DFT results

[PET-MAD-S 1.6+D3(BJ) (machine-learned potential)] Hf4 La1 O14 Y3 (R-3m, #166), -1.5% biaxial strain in the (0001) plane: energy relative to the unstrained cell = 7.010 meV/atom, mean in-plane stress, positive in tension = -5.819 GPa
[r²SCAN] C2 Hf3 N2 Nb1 (R3m, #160): volume = 11.8 Å³/atom
[HSE06] UIrGa5 (P4/mmm), +1.5% uniaxial strain along [100]: computed band gap = 0.00 eV
[RPA@r2SCAN] C1 Nb2 Si1 (P63/mmc, #194): formation energy = -0.61 eV/atom
[PBEsol] N1 Ti1 (I4/mmm, #139): volume = 9.3 Å³/atom [experimental value: N1 Ti1 (Fm-3m): volume 9.49 Å³/atom (diffraction)]
[PET-OMat-S (machine-learned potential)] Al5 Ga3 N7 Sb1 (P3m1, #156) (remark: without LO-TO splitting): highest zone-center phonon = 784 cm-1
[SevenNet-l3i5 (machine-learned potential)] Cs3 F3 O3 Te1 (R3, #146): shear modulus (Hill average) = 9.83 GPa, Young's modulus (Hill average) = 26.41 GPa, elastic constant C11 = 40.35 GPa, elastic constant C12 = 20.52 GPa, elastic constant C13 = 24.14 GPa, elastic constant C33 = 33.77 GPa
[rigid-ion Morse (force field)] Al2 Ge1 Mn1 O6 (R3, #146): bulk modulus = 210 GPa
[SCAN+rVV10] Bi1 Sb1 U1 (P4/nmm, #129), +3.6% biaxial strain in the (001) plane: density of states within about 0.4 eV of the Fermi level = 2.324 states/eV per atom, largest spin moment on one atom = 2.492 μB
[PBEsol] Hg1 S2 Te1 Zn2 (I-4m2, #119), at 3 GPa: computed smallest direct gap = 0.493 eV
[r2SCAN+rVV10] Hf4 S8 Sn1 Te2 (P3m1, #156): density of states within about 0.4 eV of the Fermi level = 0.221 states/eV per atom, shear modulus (Hill average) = 21.11 GPa, Young's modulus (Hill average) = 52.56 GPa, elastic constant C11 = 119.7 GPa, elastic constant C12 = 27.45 GPa, elastic constant C13 = 9.21 GPa
[CHGNet 0.3.0 (machine-learned potential)] Mn4FeRu3Ni4Ga4 (P-43m), -0.75% uniaxial strain along [111]: volume = 12.7 Å³/atom
[r2SCAN+D3(BJ)] Br2 Ni1 O2 Sr2 (I4/mmm, #139), spins alternating (001) planes (remark: doubtful: it includes the strain energy of another functional's geometry): energy relative to the ferromagnetic start = 1.67 meV per Ni atom
[r²SCAN] Ca3LaSe4 (Cmmm), -1.5% uniaxial strain along [010]: lattice constant a = 8.500 Å, lattice constant b = 11.79 Å, lattice constant c = 4.223 Å, density = 4.510 g/cm³, mean distance to the nearest neighbour = 2.939 Å, shortest distance from La to its first shell of neighbours = 2.987 Å
[SevenNet-0 (machine-learned potential)] Al1 As2 In6 P5 (Cm, #8): lowest optical phonon at the zone centre (negative if imaginary) = 50.07 cm⁻¹
[MACE-MPA-0 (machine-learned potential)] Fe2 Ir1 Pd8 (C2/m, #12): lowest optical phonon at the zone centre (negative if imaginary) = 92.39 cm⁻¹
[HSE06] Ag2 Se3 Si1 (Cc, #9): density = 5.421 g/cm³, mean distance to the nearest neighbour = 2.381 Å, lattice constant a = 6.868 Å, lattice constant b = 12.88 Å, lattice constant c = 6.674 Å, β of the conventional cell = 93.64 °
[PET-OMat-S (machine-learned potential)] Mo2Ir3Ni3 (P-6m2): volume = 13.4 Å³/atom
[rev-vdW-DF2] brucite-type H2CoO2: computed band gap = 0.00 eV
[rigid-ion Morse (force field)] willemite-type Zn2GeO4, -1% uniaxial strain along [0001] (remark: without LO-TO splitting): highest zone-center phonon = 885 cm-1 [experimental value: unstrained Zn2GeO4 (R-3): highest zone-centre phonon 802 cm⁻¹ (micro-Raman)]
[HSE06] Bi2 O6 Te1 (Cmce, #64): onset of strong absorption (10 per μm) = 4.063 eV, reflectance at 589 nm = 15.48 %, refractive index at 589 nm = 2.297, extinction coefficient at 589 nm = 0.000, refractive index at 193 nm = 2.682, extinction coefficient at 193 nm = 1.238
[LDA] Ge1 Pt3 Si2 Ti3 (Imm2, #44) (remark: doubtful): electron effective mass = 0.53 m_e
[r²SCAN] Cd2 Pt1 Sr1 (Cmcm, #63): density of states within about 0.2 eV of the Fermi level = 0.458 states/eV per atom
[LDA] C3 Ge2 In1 N1 Si1 (Pm, #6): electron effective mass = 0.37 m_e